cubic perovskite strontium hafnate, at 9 GPa by DFT (LDA) → cell volume per atom 12.8 A^3/atom
Y$_{2}$ScGaN$_{4}$ (#160) by SCAN → hole effective mass m$_{h}$* harmonically averaged over directions 0.636 m0
Ti$_{2}$GeSi$_{3}$ (#21) by DFT (LDA) → DOS near E$_{F}$ (about ±0.4 eV) 0.368 states/eV per atom
ZrO$_{2}$ (zirconia) (#29), at 7.5 GPa by DFT-PBEsol → calculated band gap 3.95 eV; vs measured: ZrO2 (phase not stated) at ambient pressure: band gap = 5.8 eV (indirect)
Sr$_{2}$BiNiO$_{5}$ (#46) by PBE+U → formation energy from the elements -2.14 eV/atom
L12 FePd$_{3}$ (#221) by DFT-PBEsol → total magnetic moment per atom 1.08 μ_B/atom; vs measured: saturation moment per atom = 1.09 μB (experimental moment per formula unit)
Nb$_{3}$Ge (niobium-germanium) (#221) by PET-MAD-S 1.6 (machine-learned potential) → cell volume per atom 17.2 A^3/atom; vs measured: Nb3Ge (Pm-3n): volume = 17.25 Å³/atom (diffraction)
VMo$_{3}$Se$_{8}$ (#44) by rev-vdW-DF2 → cell volume per atom 20.3 A^3/atom
GaAlN$_{2}$ (#156) by DFT-r2SCAN → calculated E$_{g}$^dir 3.378 eV
WSeTe (#160) by PBE+D3(BJ) → formation energy from the elements -0.30 eV/atom
Ni$_{3}$Ag$_{3}$Bi$_{2}$ (#6) by DFT-PBEsol → crystal density 11.23 g cm⁻³, average nearest-neighbor distance ⟨d$_{NN}$⟩ 2.613 angstrom, a 5.573 angstrom, unit-cell edge length b 4.200 angstrom, lattice constant c 5.813 angstrom, lattice angle β of the conventional cell 94.12 degrees
SiGe$_{7}$ (#215), -1% biaxial strain in the (001) plane by Tersoff (force field) → total energy per atom referenced to zero strain 2.183 meV per atom, half-trace of the in-plane stress tensor (compression negative) -1.588 GPa
HfTi$_{3}$N$_{4}$ (#65), -1% biaxial strain in the (001) plane by DFT-PBEsol → a 5.994 angstrom, unit-cell edge length b 8.494 angstrom, lattice constant c 3.060 angstrom, crystal density 8.059 g cm⁻³, average nearest-neighbor distance ⟨d$_{NN}$⟩ 2.110 angstrom, distance from hafnium to the closest atom in its first coordination shell 2.162 angstrom
InAlSb$_{2}$ (#156) by PET-OMat-S (machine-learned potential) → C$_{44}$ 18.59 GPa, ν$_{H}$ 0.280, hardness (Vickers, empirical estimate) 3.312 GPa, polycrystalline longitudinal elastic wave velocity v$_{l}$ 3.865 km s⁻¹, polycrystalline transverse sound velocity 2.136 km s⁻¹, elastic Debye temperature θ$_{D}$ 220.3 K
cubic PrO$_{2}$ by PET-OMat-S (machine-learned potential) (remark: without LO-TO splitting) → highest optical phonon frequency at Γ 376 cm⁻¹
BaCa$_{2}$F$_{6}$ (#164) by DFT-r2SCAN → calculated band gap 7.30 eV
Mo$_{2}$Ir (#225), on the lattice of Mo2Co by DFT-PBE → DOS near E$_{F}$ (about ±0.2 eV) 0.817 states/eV per atom, average Fermi velocity 4.427 10⁵ m/s
FeNi2Ge (P4/mmm), +2% biaxial strain in the (001) plane, other dimensions held by DFT-PBEsol (remark: not the ground state) → DOS near E$_{F}$ (about ±0.2 eV) 0.792 states/eV per atom, average Fermi velocity 2.127 10⁵ m/s, spin polarisation in the vicinity of the Fermi level -56.09 %, highest spin moment of any atom 2.174 μ_B, total energy per atom referenced to zero strain 12.06 meV per atom, half-trace of the in-plane stress tensor (compression negative) 8.177 GPa
Co2NiSi6 (P-3m1), at 16 GPa by SevenNet-0 (machine-learned potential) → cell volume per atom 12.0 A^3/atom
FeCoSi$_{4}$ (#166) by revPBE → calculated band gap 0.00 eV
CoNi$_{2}$Ge$_{6}$ (#139), +0.5% biaxial strain in the (001) plane by DFT-PBE → cell volume per atom 15.7 A^3/atom
In$_{2}$AlP$_{2}$As (#156), -3% biaxial strain in the (0001) plane by DFT (LDA) → m$_{e}$* 0.07 m0
Ni$_{4}$In$_{7}$Sb (#160) by DFT-PBE → DOS near E$_{F}$ (about ±0.4 eV) 0.452 states/eV per atom
Rb$_{2}$Sn$_{2}$Cl$_{3}$I$_{3}$ (#47), at 0.5 GPa by DFT-PBE → a 5.482 angstrom, unit-cell edge length b 5.989 angstrom, lattice constant c 12.54 angstrom, crystal density 3.614 g cm⁻³, average nearest-neighbor distance ⟨d$_{NN}$⟩ 3.102 angstrom, distance from rubidium to the closest atom in its first coordination shell 3.932 angstrom